AlInO3 (space group P63/mmc)
functional: HSE06
computed Eg (direct): 4.089 eV

α-SnO (space group P4/nmm), biaxially strained by +1.6% in the (001) plane
functional: PBE+D3(BJ)
atomic volume: 18 Å³ per atom
expt.: unstrained SnO (P4/nmm): volume 17.46 Å³/atom (diffraction)

Sn3S2Se (space group P-3m1)
functional: PBE
length of lattice vector a: 4.186 Å
unit cell dimension c: 10.25 Å
density: 5.330 g/cm^3
mean NN distance: 2.947 Å
minimum first-shell distance around S: 2.933 Å
distance from S to its farthest first-shell neighbor: 2.933 Å

HT-LiCoO2
functional: PBEsol
GH: 92.12 GPa
Young's modulus (Voigt–Reuss–Hill average): 232.0 GPa
C11: 370.1 GPa
C12: 113.9 GPa
C13: 76.26 GPa
C33: 225.7 GPa
expt.: shear modulus 80 GPa (pulse-echo ultrasound), Young's modulus 198 GPa (pulse-echo ultrasound)

CrGaS2Br2 (space group Pmm2)
functional: LDA
net magnetic moment μ: 0.5 μ_B/atom

TlGaS2, sheet, +2% biaxial strain in its plane
functional: PBEsol
min. optical phonon freq. at Γ (imag. as negative): 46.36 1/cm

AuFeZr2F11 (space group C2/m)
functional: PBE+U
length of lattice vector a: 9.630 Å
b: 6.897 Å
unit cell dimension c: 7.955 Å
conventional unit cell angle β: 116.5 deg

In2Ga2AlP5 (space group R3m), external pressure of 1 GPa
functional: PBE+D3(BJ)
electron effective mass: 0.11 m_0